| Formula | Symmetry | Case | Theory | Remark | Result | measured |
|---|---|---|---|---|---|---|
| orthorhombic HfZrTi2Ge4Si4 | C222, orthorhombic | - | LAK | - | N(E) within ~0.4 eV of EF 0.319 states/eV per atom | - |
| elpasolite Rb2KInF6 | - | - | AM05 | - | mh* (harmonic average over directions) 2.161 m_0 | - |
| tantalum diselenide | - | nanosheet, biaxial strain ε∥ = +2% | PBE+SOC | - | N(E) within ~0.2 eV of EF 0.739 states/eV per atom | - |
| SiGe5N8 | Pm | - | vdW-DF2 | - | average electron effective mass 0.31 m_0 | - |
| LaOF | P4/nmm | - | HSE | - | theoretical bandgap 3.76 eV | - |
| Cd3Zn3S4Se2 | P3m1 | -3% biaxial strain in the (0001) plane | GGA-PBE | - | mh* (harmonic average over directions) 0.380 m_0; total energy per atom referenced to zero strain 15.08 meV/atom; average in-plane stress (σxx + σyy)/2 (tensile > 0) -3.249 GPa | - |
| orthorhombic W3MoSe4Te4 | Pmm2, orthorhombic | - | GGA-PBEsol | - | average electron effective mass 0.56 m_0 | - |
| orthorhombic KRbAu2O4 | Amm2, orthorhombic | -3% (001) biaxial strain | PET-MAD-S 1.6+D3(BJ) (machine-learned potential) | - | V/N 19.1 A^3/atom | - |
| tetragonal Ba2BiSbO6 | P4/mmm, tetragonal | - | GGA-PBEsol | - | V/N 15.8 A^3/atom | Ba2BiSbO6 (R-3): volume = 15.66 Å³/atom (diffraction) |
| Ba3In2O6 | I4/mmm | - | r²SCAN | - | theoretical density 6.405 g/cm^3; mean nearest-neighbour distance 2.253 Å; unit-cell parameter a 4.203 Å; length of lattice vector c 21.65 Å; average first-shell bond length around the Ba site 2.737 Å | a = 4.187, c = 21.704 Å (diffraction) |
| K2Na3Ag3Se4 | Cm | - | AM05 | doubtful | mh* (harmonic average over directions) 0.808 m_0 | - |
| trigonal Pb3Hf2SnO9 | P3m1, trigonal | - | MACE-MPA-0 (machine-learned potential) | - | elastic tensor component C44 54.24 GPa; VRH Poisson's ratio 0.287; longitudinal wave velocity of the polycrystalline aggregate 4.789 km s⁻¹; aggregate shear-wave velocity VS 2.618 km s⁻¹; θD^el 356.1 K | - |
| hexagonal cesium oxide | P6_3/mmc, hexagonal | - | HSE06@PBE | - | theoretical minimum vertical band gap 2.532 eV | Cs2O (R-3m): smallest direct gap = 2.2 eV (powder, 4.2 K, optical absorption) |
| cubic double perovskite BYNO | - | +1.5% biaxial (001) strain at constant perpendicular cell length | r²SCAN | doubtful | average electron effective mass 0.74 m_0 | - |
| tetragonal Sr2TiVO6 | P4/mmm, tetragonal | - | PET-OMat-S (machine-learned potential) | - | V/N 12.1 A^3/atom | - |
| β-NaS | P63/mmc | at 2 GPa | optB88-vdW | - | V/N 21.0 A^3/atom | NaS (R-3m) at ambient pressure: volume = 26.23 Å³/atom (diffraction) |
| cubic Ba2CaOsO6 | Fm-3m, cubic | -0.5% (111) biaxial strain | PET-OMat-S (machine-learned potential) | not the ground state | V/N 15.0 A^3/atom | unstrained Ba2CaOsO6 (Fm-3m): volume = 14.60 Å³/atom (diffraction) |
| tetragonal Mg2CuZnO4 | P4mm, tetragonal | - | MACE-MPA-0 (machine-learned potential) | - | V/N 9.8 A^3/atom | - |
| trigonal MgZn2O3 | P3m1, trigonal | -0.75% (0001) biaxial strain | SCAN | - | theoretical minimum vertical band gap 1.616 eV | MgZn2O3 (alloy, P63mc): band gap = 3.99 eV (film, optical transmission) |
| perovskite-type RbNbO3 | Amm2 | - | PBE0 | - | theoretical bandgap 4.26 eV | - |
| trigonal Sb4SeS | P-3m1, trigonal | - | rev-vdW-DF2 | - | theoretical density 6.003 g/cm^3; mean nearest-neighbour distance 2.865 Å; unit-cell parameter a 4.120 Å; length of lattice vector c 22.51 Å; mean Sb-site bond distance (CN = 6) 3.036 Å | - |
| cubic LaAg2In | Fm-3m, cubic | +2.25% (110) biaxial strain | GGA-PBEsol | - | N(E) within ~0.2 eV of EF 0.429 states/eV per atom; ⟨vF⟩ 5.801 10⁵ m/s; total energy per atom referenced to zero strain 7.808 meV/atom; average in-plane stress (σxx + σyy)/2 (tensile > 0) 2.278 GPa | - |
| tetragonal KNaFeF4 | I4mm, tetragonal | ε_[001] = +2%, uniaxial | GGA-PBEsol | - | strain averaged over the two transverse directions -0.526 % | - |
| wurtzite indium arsenide | - | +2.4% biaxial (11-20) strain at constant perpendicular cell length | DFT-LDA | - | wavenumber of the lowest-lying optical phonon at the Brillouin zone centre (negative if imaginary) 42.12 cm^-1 | - |
| Pb4Se3Te | C2/m | +1.5% biaxial strain in the (100) plane | WC | - | theoretical minimum vertical band gap 0.325 eV | - |
| orthorhombic HFeO2 | Cmcm, orthorhombic | relaxed from Cmcm | GGA-PBEsol | - | magnetic moment 0.93 μ_B/atom | - |
| MnP-type nickel monosilicide | - | - | DFT-LDA | - | N(E) within ~0.2 eV of EF 0.253 states/eV per atom | - |
| rhombohedral Ti8C5 | R-3m, rhombohedral | +1% (11-20) biaxial strain | GGA-PBEsol | - | N(E) within ~0.4 eV of EF 0.512 states/eV per atom; total energy per atom referenced to zero strain 2.990 meV/atom; average in-plane stress (σxx + σyy)/2 (tensile > 0) 3.807 GPa | - |
| monoclinic MnZn3P2O9 | C2/m, monoclinic | - | PBE+U | - | heat of formation -2.33 eV atom⁻¹ | - |
| zinc-blende mercury selenide | - | +4.5% biaxial (001) strain at constant perpendicular cell length | PET-OMAD-S (machine-learned potential) | - | wavenumber of the lowest-lying optical phonon at the Brillouin zone centre (negative if imaginary) 97.32 cm^-1 | - |
| trigonal TiSiC2 | P3m1, trigonal | +1.5% (0001) biaxial strain | GW (G0W0 from PBEsol) | - | theoretical minimum vertical band gap 1.898 eV | - |
| trigonal Mo2SeTe3 | P3m1, trigonal | - | rev-vdW-DF2 | - | unit-cell parameter a 3.475 Å; length of lattice vector c 13.79 Å; theoretical density 7.523 g/cm^3; mean nearest-neighbour distance 2.672 Å; shortest Te–neighbor distance in the first coordination shell 2.720 Å; d_max from Te to its first coordination shell 2.731 Å | - |